formula; symmetry; case; functional; result; experimental value
SnTi2SiO8; Pmmm; -; rigid-ion Morse (force field); "shear modulus (VRH average) 110.6 GPa; Young's modulus E in the Hill approximation 287.8 GPa; Poisson's ratio (Voigt–Reuss–Hill average) 0.302; longitudinal acoustic velocity (polycrystalline average) 8.849 km/s; transverse elastic wave velocity in the polycrystal 4.717 km/s; Debye temperature Θ_D from the average sound velocity 720.6 K"; -
NbPtNi; Imm2; -; PET-OMat-S (machine-learned potential); "shear modulus (VRH average) 84.79 GPa; Young's modulus E in the Hill approximation 224.9 GPa; Poisson's ratio (Voigt–Reuss–Hill average) 0.326; longitudinal acoustic velocity (polycrystalline average) 5.027 km/s; transverse elastic wave velocity in the polycrystal 2.552 km/s; Debye temperature Θ_D from the average sound velocity 347.3 K"; -
NbV2RuO8; Cmmm; -; SevenNet-0 (machine-learned potential); "shear modulus (VRH average) 56.22 GPa; Young's modulus E in the Hill approximation 153.8 GPa"; -
InSc3N4; Pm-3m; -; PBE; "shear modulus (VRH average) 129.9 GPa; Young's modulus E in the Hill approximation 316.9 GPa; elastic tensor component C12 115.8 GPa; elastic tensor component C44 146.5 GPa; transverse elastic wave velocity in the polycrystal 4.937 km/s"; -
Ge5SiN8; R-3m; -; MACE-MPA-0+D3(BJ) (machine-learned potential); "shear modulus (VRH average) 171.5 GPa; Young's modulus E in the Hill approximation 407.7 GPa; elastic tensor component C11 472.9 GPa; elastic tensor component C12 99.56 GPa; elastic tensor component C13 76.17 GPa; elastic tensor component C33 516.5 GPa"; -
AuAl2; Fm-3m; on the lattice of Al2Cu; PET-OMat-S (machine-learned potential); "shear modulus (VRH average) 12.58 GPa; Young's modulus E in the Hill approximation 36.88 GPa; elastic tensor component C11 200.7 GPa; elastic tensor component C12 172.2 GPa; elastic tensor component C44 11.56 GPa; Poisson's ratio (Voigt–Reuss–Hill average) 0.466"; -
Pb7S5Te2; C2/m; -; PET-OMat-S (machine-learned potential); "shear modulus (VRH average) 23.17 GPa; Young's modulus E in the Hill approximation 59.37 GPa; Poisson's ratio (Voigt–Reuss–Hill average) 0.281; longitudinal acoustic velocity (polycrystalline average) 3.178 km/s; transverse elastic wave velocity in the polycrystal 1.753 km/s; Debye temperature Θ_D from the average sound velocity 188.5 K"; -
ZnCdS2; P3m1; -; PET-OMAD-S (machine-learned potential); "shear modulus (VRH average) 23.24 GPa; Young's modulus E in the Hill approximation 62.39 GPa; elastic tensor component C11 94.45 GPa; elastic tensor component C12 50.75 GPa; elastic tensor component C13 45.68 GPa; elastic tensor component C33 122.7 GPa"; -
TaNbSi2; Immm; -; PET-OMat-S (machine-learned potential); "shear modulus (VRH average) 76.59 GPa; Young's modulus E in the Hill approximation 199.0 GPa; Poisson's ratio (Voigt–Reuss–Hill average) 0.299; longitudinal acoustic velocity (polycrystalline average) 5.574 km/s; transverse elastic wave velocity in the polycrystal 2.984 km/s; Debye temperature Θ_D from the average sound velocity 394.4 K"; -
AlGaSb2; R3m; -; PET-OMAD-S+D3(BJ) (machine-learned potential); "shear modulus (VRH average) 27.88 GPa; Young's modulus E in the Hill approximation 71.49 GPa; elastic tensor component C11 97.68 GPa; elastic tensor component C12 36.13 GPa; elastic tensor component C13 29.90 GPa; elastic tensor component C33 104.7 GPa"; -
Cd7MgSe3Te5; Cm; -; PET-OMAD-S (machine-learned potential); "shear modulus (VRH average) 12.97 GPa; Young's modulus E in the Hill approximation 35.32 GPa; Poisson's ratio (Voigt–Reuss–Hill average) 0.361; longitudinal acoustic velocity (polycrystalline average) 3.288 km/s; transverse elastic wave velocity in the polycrystal 1.531 km/s; Debye temperature Θ_D from the average sound velocity 162.3 K"; -
Fe2CoPtNi8; Amm2; -; EAM (force field); "shear modulus (VRH average) 70.30 GPa; Young's modulus E in the Hill approximation 186.5 GPa"; -
zinc-blende CuCl; F-43m; -; PBE; "shear modulus (VRH average) 10.37 GPa; Young's modulus E in the Hill approximation 29.05 GPa; elastic tensor component C11 57.05 GPa; elastic tensor component C12 45.22 GPa; elastic tensor component C44 15.09 GPa"; shear modulus = 8.9 GPa, Young's modulus = 24.8 GPa, C11 = 45.4 GPa (single crystal, 300 K), C12 = 36.3 GPa (cubic, single crystal, 298 K), C44 = 13.6 GPa (nantokite)
AlRu2Ga; Fm-3m; -; PET-OMat-S (machine-learned potential); "shear modulus (VRH average) 91.53 GPa; Young's modulus E in the Hill approximation 237.9 GPa; elastic tensor component C11 284.9 GPa; elastic tensor component C12 154.1 GPa; elastic tensor component C44 114.7 GPa; Poisson's ratio (Voigt–Reuss–Hill average) 0.299"; -
ReMoO6; P4/mnc; -; MACE-MPA-0 (machine-learned potential); "shear modulus (VRH average) 103.6 GPa; Young's modulus E in the Hill approximation 264.3 GPa; highest Γ-point phonon frequency of the simulation cell 937.6 1/cm; Poisson's ratio (Voigt–Reuss–Hill average) 0.275; longitudinal acoustic velocity (polycrystalline average) 7.705 km/s; transverse elastic wave velocity in the polycrystal 4.292 km/s"; -
Al3Ga2In2As7; I-4m2; -; PET-OMAD-S (machine-learned potential); "shear modulus (VRH average) 31.20 GPa; Young's modulus E in the Hill approximation 80.18 GPa; elastic tensor component C11 111.2 GPa; elastic tensor component C12 26.96 GPa; elastic tensor component C13 48.33 GPa; elastic tensor component C33 89.44 GPa"; -
AuPt; P-6m2; -; SevenNet-l3i5 (machine-learned potential); "shear modulus (VRH average) 43.95 GPa; Young's modulus E in the Hill approximation 122.7 GPa; ΔE relative to the CuPt-type structure 18.84 meV atom⁻¹; Poisson's ratio (Voigt–Reuss–Hill average) 0.395; longitudinal acoustic velocity (polycrystalline average) 3.627 km/s; transverse elastic wave velocity in the polycrystal 1.509 km/s"; -
cubic BaTiO3; Pm-3m; -; PBEsol; "shear modulus (VRH average) 116.4 GPa; Young's modulus E in the Hill approximation 287.2 GPa; elastic tensor component C11 319.0 GPa; elastic tensor component C12 110.0 GPa; elastic tensor component C44 125.1 GPa"; "Young's modulus = 120 GPa (cubic, ceramic, above Tc), C11 = 214 GPa (cubic), C12 = 140 GPa (cubic), C44 = 108 GPa (cubic, single crystal, paraelectric phase); BaTiO3 (tetragonal, P4mm): shear modulus = 67 GPa (polycrystal, 293 K)"
gallium(III) phosphide; -; on the lattice of GaAs; PET-OMat-S+D3(BJ) (machine-learned potential); "shear modulus (VRH average) 44.25 GPa; Young's modulus E in the Hill approximation 98.64 GPa; elastic tensor component C11 87.79 GPa; elastic tensor component C12 20.09 GPa; elastic tensor component C44 52.94 GPa; Poisson's ratio (Voigt–Reuss–Hill average) 0.115"; "GaP (zincblende, F-43m): C12 = 62.53 GPa (single crystal, 300 K, n-type, 1-8e16 cm-3), C44 = 70.47 GPa (single crystal, 300 K, n-type, 1-8e16 cm-3); unstrained GaP (F-43m): shear modulus = 56.5 GPa, Young's modulus = 142 GPa, C11 = 141.2 GPa (single crystal, 300 K); unstrained GaP (zincblende, F-43m): Poisson's ratio = 0.307"
MoNb2Ge2Si4; Cm; -; PET-OMAD-S (machine-learned potential); "shear modulus (VRH average) 115.5 GPa; Young's modulus E in the Hill approximation 280.0 GPa"; -
Ti3TaSi4; Pmmm; -; PET-MAD-S 1.6 (machine-learned potential); "shear modulus (VRH average) 61.81 GPa; Young's modulus E in the Hill approximation 161.6 GPa; Poisson's ratio (Voigt–Reuss–Hill average) 0.307; longitudinal acoustic velocity (polycrystalline average) 6.010 km/s; transverse elastic wave velocity in the polycrystal 3.172 km/s; Debye temperature Θ_D from the average sound velocity 430.4 K"; -
CsCl-type ZnTi; -; -; MACE-MPA-0 (machine-learned potential); "shear modulus (VRH average) 53.95 GPa; Young's modulus E in the Hill approximation 138.6 GPa; elastic tensor component C11 131.6 GPa; elastic tensor component C12 95.05 GPa; elastic tensor component C44 107.1 GPa; Poisson's ratio (Voigt–Reuss–Hill average) 0.285"; -
FeCr3S8; R-3; -; MACE-MPA-0 (machine-learned potential); "shear modulus (VRH average) 71.61 GPa; Young's modulus E in the Hill approximation 169.8 GPa; elastic tensor component C11 176.9 GPa; elastic tensor component C12 29.35 GPa; elastic tensor component C13 54.04 GPa; elastic tensor component C33 183.4 GPa"; -
ScSbSTe2; Pm; -; MACE-MPA-0 (machine-learned potential); "shear modulus (VRH average) 12.51 GPa; Young's modulus E in the Hill approximation 31.68 GPa; Poisson's ratio (Voigt–Reuss–Hill average) 0.266; longitudinal acoustic velocity (polycrystalline average) 2.822 km/s; transverse elastic wave velocity in the polycrystal 1.593 km/s; Debye temperature Θ_D from the average sound velocity 168.7 K"; -